First-principles data

| Compound | Symmetry | System | Method | Result | measured |
|---|---|---|---|---|---|
| Mg₃Y₂Hf | P4/mmm | - | PBEsol | lowest optical phonon at the zone centre (negative if imaginary) 77.34 cm⁻¹ | - |
| SrCaMgBiSb | Cmc21 | - | PET-OMAD-S (machine-learned potential) | lowest optical phonon at the zone centre (negative if imaginary) 44.46 cm⁻¹; mean lattice thermal conductivity at 300 K 1.366 W/(m K); mean lattice thermal conductivity at 300 K with a single isotope of each element 1.381 W/(m K) | - |
| YNiAuZn | R3m | +0.75% biaxial strain in the (0001) plane | HSE06 | lowest optical phonon at the zone centre (negative if imaginary) 87.32 cm⁻¹ | - |
| Rb₂PdHg₂Cl₈ | C2/m | +1.5% shear strain between [010] and [001] | PBEsol | lowest optical phonon at the zone centre (negative if imaginary) 12.03 cm⁻¹; mean electronic relative permittivity 3.484; long-wavelength refractive index (mean over directions) 1.867 | - |
| YPt3P | P4mm | -3% biaxial strain in the (001) plane, other dimensions held | HSE06 | lowest optical phonon at the zone centre (negative if imaginary) 90.03 cm⁻¹ | - |
| Au6TeSe6 | R-3m | - | r2SCAN | lowest optical phonon at the zone centre (negative if imaginary) -39.39 cm⁻¹ | - |
| In₂Ga₃N₃As₂ | R3m | - | r2SCAN | lowest optical phonon at the zone centre (negative if imaginary) 34.34 cm⁻¹ | - |
| Zr₂CO | Pmma | - | PBEsol | lowest optical phonon at the zone centre (negative if imaginary) 170.0 cm⁻¹; electron-phonon coupling constant λ 0.358; electrons' mean free path at 300 K 7.958 nm | - |
| TiIrP | F-43m | at 2 GPa | HISS | lowest optical phonon at the zone centre (negative if imaginary) 279.5 cm⁻¹ | - |
| BaIn₂H₂ | P3̄m1 | - | PET-OMAD-S (machine-learned potential) | lowest optical phonon at the zone centre (negative if imaginary) 70.74 cm⁻¹ | - |
| CaYSn₂ | P4/mmm | - | PBEsol | lowest optical phonon at the zone centre (negative if imaginary) 83.81 cm⁻¹ | - |
| Mg₂Al₂S₂Se₃ | P3̄m1 | -4.5% uniaxial strain along [1-100] | PET-OMAD-S+D3(BJ) (machine-learned potential) | lowest optical phonon at the zone centre (negative if imaginary) 31.11 cm⁻¹ | - |
| BaCuSn | P6̄m2 | - | PBEsol | lowest optical phonon at the zone centre (negative if imaginary) 76.30 cm⁻¹ | - |
| FrPtF₆ | R3̄m | -1% biaxial strain in the (0001) plane | r2SCAN | lowest optical phonon at the zone centre (negative if imaginary) 45.87 cm⁻¹ | - |
| K₃H₂F | P3̄m1 | - | PBEsol+D3(BJ)-ATM | lowest optical phonon at the zone centre (negative if imaginary) 80.76 cm⁻¹; mean electronic relative permittivity 2.571; long-wavelength refractive index (mean over directions) 1.603; birefringence (extraordinary less ordinary index) -0.018 | - |
| kotulskite (PdTe) | P63/mmc | -1.2% biaxial strain in the (10-10) plane | PBEsol | lowest optical phonon at the zone centre (negative if imaginary) 69.42 cm⁻¹; electron-phonon coupling constant λ 0.739; electrons' mean free path at 300 K 5.213 nm | unstrained PdTe (P63/mmc): electron–phonon coupling constant = 0.7 (polycrystal, by McMillan's formula, McMillan formula from Tc and a Debye temperature of 200 K) |
| HfZrHg2 | P4mm | - | HSE06 | lowest optical phonon at the zone centre (negative if imaginary) 82.20 cm⁻¹ | - |
| Al₃BN₂P₂ | P4̄m2 | - | PBEsol | lowest optical phonon at the zone centre (negative if imaginary) 156.7 cm⁻¹ | - |
| ordered Ga₀.₅Al₀.₅P₀.₅As₀.₅ | R3m | -2% uniaxial strain along [0001] | GFN1-xTB (tight binding) | lowest optical phonon at the zone centre (negative if imaginary) 56.87 cm⁻¹ | - |
| CaTlSeI | R3m | - | r2SCAN+rVV10 | lowest optical phonon at the zone centre (negative if imaginary) 47.56 cm⁻¹ | - |
| ordered Ti₀.₅Zr₀.₅Se₂ | P3̄m1 | - | rVV10 | lowest optical phonon at the zone centre (negative if imaginary) 27.51 cm⁻¹ | - |
| SrInO₆I | P312 | on the lattice of RaInO6I | r2SCAN+D3(BJ)-ATM | lowest optical phonon at the zone centre (negative if imaginary) 73.08 cm⁻¹; mean electronic relative permittivity 3.072; long-wavelength refractive index (mean over directions) 1.753 | - |
| MgCdHg₄Te₆ | P3m1 | - | SevenNet-0 (machine-learned potential) | lowest optical phonon at the zone centre (negative if imaginary) 14.08 cm⁻¹ | - |
| La2GaSi2 | P4/mbm | - | HISS | lowest optical phonon at the zone centre (negative if imaginary) 61.68 cm⁻¹ | - |